DFT results

tetragonal Pb2Cd2SeS3 (space group I4/mmm) | PBE | DOS near EF (about ±0.4 eV): 0.140 states/eV per atom
FeCo7 (space group P4/mmm), Au substituting for Co (site 2 of 4), 3.57% Au | PBEsol | DOS near EF (about ±0.4 eV): 1.151 states/eV per atom | spin polarization near the Fermi level: -53.36 % | total spin moment ms of the cell: 53.18 μB | maximum site-projected spin moment: 2.540 μB
trigonal ordered In0.5Ga0.5As (space group P3m1), (11-20)-oriented surface, film thickness 4.2 Å | PBE+D3(BJ) | ionization potential: 5.3 eV
Fe5Co2 (space group C2/m) | PBEsol | total magnetic moment per atom: 2.3 μB per atom
Rh, neutral lattice vacancy, 27-atom simulation cell, with respect to the elemental phases | GFN1-xTB (tight binding) | formation energy E_f: 0.8 eV; vs experiment: Rh (Fm-3m): vacancy formation energy = 1.71 eV
orthorhombic Hf3Co2Si3 (hafnium cobalt silicide) (space group Cmcm), Ti at the Hf position (15-fold site), Ti doping level: 16.7% | r2SCAN | lattice parameter along the a axis: 3.805 Å | lattice parameter b: 9.829 Å | cell parameter along the c axis: 12.60 Å | average of the 15 shortest interatomic distances from the doping site: 2.998 Å | relative variation of the volume per atom: -1.532 %
ScVAs2Br2 (space group Pm), sheet, 1 layer | HSE06 (remark: doubtful) | conduction band minimum below the vacuum level: 4.2 eV
MnNiCl4 (manganese nickel chloride), In at the Mn position in a sheet, In doping level: 25% | PBEsol | conduction band minimum below the vacuum level: 5.2 eV
rhombohedral ordered In0.6Al0.4As (space group R3m), Pb at the In position (site 2 of 3), 1 out of 12 | MACE-MPA-0+D3(BJ) (machine-learned potential) | substitutional energy: 1.1 eV
monoclinic LiAgTa2Te6 (lithium silver tantalum telluride) (space group C2/m) | PBEsol | bulk modulus B0: 54 GPa
3C-AlN, (1 1 0)-oriented surface, film thickness 12.4 Å | r2SCAN | E_surf: 2.5 J/m2
ScRuGe (space group P-62m), (10-10) surface, 11.9 Å film | LDA | workfunction: 4.2 eV
MoSi2-type HfPd2, neutral Hf vacancy, +2.4% biaxial (001) strain, 27-atom supercell, Pd-rich conditions | PBEsol (remark: doubtful: it includes the strain energy of another functional's geometry) | formation energy E_f: 2.7 eV
HfNbSnS6 (space group P3m1), neutral Hf vacancy, 36-atom cell | r2SCAN | DOS near EF (about ±0.4 eV): 0.467 states/eV per atom
monoclinic ordered Si0.5Ge0.5O2 (space group P21), (1 0 0)-oriented surface, film thickness 4.3 Å | HSE06@PBE | computed electronic band gap: 6.3 eV
SrCaMg2O8 (space group P-1) | PBEsol | bulk modulus B0: 108 GPa
Ge2SSe (space group P21/m), sheet, 1 layer | HSE06@PBE | computed electronic band gap: 1.7 eV; vs experiment: bulk Ge2SSe (alloy, Pnma): band gap = 1.28 eV (optical absorption)
rock-salt AlAs (space group Fm-3m), (1 1 0)-oriented surface, film thickness 13.0 Å | optB88-vdW | N(EF): 0.246 states/eV per atom
MnFeGaBi (space group Pmn21), (100) surface, 4.1 Å film | PBE | DOS near EF (about ±0.2 eV): 0.950 states/eV per atom | spin polarization near the Fermi level: -1.32 % | maximum site-projected spin moment: 3.420 μB
orthorhombic Au2O3 (gold oxide) (space group Fdd2), (0 1 0)-oriented surface, film thickness 9.6 Å | PBEsol | computed direct gap Eg,dir: 0.266 eV
GaP (gallium phosphide), (110)-oriented slab, thickness ≈ 12 Å | PBE | conduction band minimum below the vacuum level: 4.1 eV
trigonal NbWSe4 (niobium tungsten selenide) (space group P-3m1), As at the Se position (site 4 of 4), 1 out of 24 | PBE+D3(BJ) | substitutional energy: 1.6 eV
LiRuGa2, (110) film, about 11 Å thick, with Si for the outermost Ga | RPBE | workfunction: 3.9 eV
monoclinic Ti2ZrSe4Te2 (space group C2/m) | r2SCAN | DOS near EF (about ±0.4 eV): 0.278 states/eV per atom